Computed values

orthorhombic Ti3VO8 [Cmmm]
functional: MACE-MPA-0 (machine-learned potential)
average volume per atom: 10.6 Å³ per atom

WC-type VN [P-6m2]
functional: PW91
electronic density of states at the Fermi level N(EF): 0.140 states/eV per atom

trigonal Al3As2Sb [P3m1]
functional: PET-OMat-S+D3(BJ) (machine-learned potential)
bulk elastic modulus: 65 GPa

WMoS2Se2 [Pm], +1% biaxial strain in the (001) plane
functional: rev-vdW-DF2
remark: doubtful: it includes the strain energy of another functional's geometry
E(ε) − E(0): -2.642 meV per atom

15R-SiC [R3m]
functional: SevenNet-0 (machine-learned potential)
average volume per atom: 10.5 Å³ per atom
measured: SiC (P3m1): volume = 10.34 Å³/atom (diffraction)

monoclinic TiVWGe6 [P2], uniaxial strain ∥ [010]: +1.2%
functional: MACE-MPA-0 (machine-learned potential)
average volume per atom: 15.4 Å³ per atom

monoclinic Sn7PbO8 [Cm]
functional: HSE06@PBE
theoretical E_gap: 1.90 eV

cubic Ba3CdF8 [Pm-3m]
functional: DFT (PBE)
theoretical direct gap Eg,dir: 4.702 eV

monoclinic Au3Ag3Sn2 [Pm]
functional: DFT (PBEsol)
average volume per atom: 18.8 Å³ per atom

wurtzite GaN [P63mc]
functional: SevenNet-0 (machine-learned potential)
lowest optical phonon frequency at Γ (imaginary shown as negative): 134.7 cm⁻¹

monoclinic BiSb3SeTe5 [Cm], -1.5% biaxial strain parallel to (100)
functional: SevenNet-0+D3(BJ) (machine-learned potential)
average volume per atom: 30.7 Å³ per atom

orthorhombic FeB2 [Pnma], +1% biaxial strain parallel to (010)
functional: DFT (PBEsol)
remark: without LO-TO splitting
highest Γ-point phonon frequency: 945 cm⁻¹

orthorhombic BeSnCTe [I2_12_12_1]
functional: MACE-MPA-0 (machine-learned potential)
lowest optical phonon frequency at Γ (imaginary shown as negative): 42.77 cm⁻¹

body-centered cubic Li
functional: r2SCAN meta-GGA
density of states within about 0.2 eV of the Fermi energy: 0.438 states/eV per atom
Fermi velocity averaged over the Fermi surface: 9.168 10⁵ m/s
ħω_p (directional average): 7.029 eV
directionally averaged resistivity–mean free path product: 9.386 10⁻¹⁶ Ω m²
measured: plasma energy = 6.4 eV (by fitting optical data)

tetragonal TaW6 [I4/mmm]
functional: WC
remark: doubtful
density of states within about 0.2 eV of the Fermi energy: 0.351 states/eV per atom

rhombohedral CaHfAs2 [R-3m]
functional: DFT (PBEsol)
average volume per atom: 22.0 Å³ per atom

cubic BaSrZrPbO6 [F-43m]
functional: r2SCAN meta-GGA
density: 6.858 g/cm^3
mean nearest-neighbor separation: 2.262 Å
unit cell dimension a: 8.434 Å
mean distance d_avg of the 6 nearest atoms from the Pb site: 2.144 Å

cubic Bi2RuAlO6 [Fm-3m], 6 GPa
functional: DFT (PBEsol)
density of states within about 0.2 eV of the Fermi energy: 0.426 states/eV per atom
spin polarization ratio near the Fermi energy: -15.11 %

tetragonal ZrMoN2 [P4/mmm], lattice parameters set to ZrTiN2 values
functional: DFT-LDA
density of states within about 0.2 eV of the Fermi energy: 0.614 states/eV per atom
Fermi velocity averaged over the Fermi surface: 5.374 10⁵ m/s

hexagonal W3ReS8 [P-6m2]
functional: PBE+D3(BJ)
average volume per atom: 17.3 Å³ per atom

tetragonal CdFeO2 [P4/mmm]
functional: HSE06 hybrid DFT
theoretical E_gap: 0.00 eV

orthorhombic NbWMo6 [Pmmm]
functional: DFT (PBEsol)
density of states within about 0.2 eV of the Fermi energy: 0.510 states/eV per atom

AlVGe2 [R3m]
functional: DFT (PBEsol)
Fermi velocity averaged over the Fermi surface: 2.271 10⁵ m/s

Nb3RuCN2 [I4mm]
functional: r2SCAN meta-GGA
density of states within about 0.2 eV of the Fermi energy: 0.535 states/eV per atom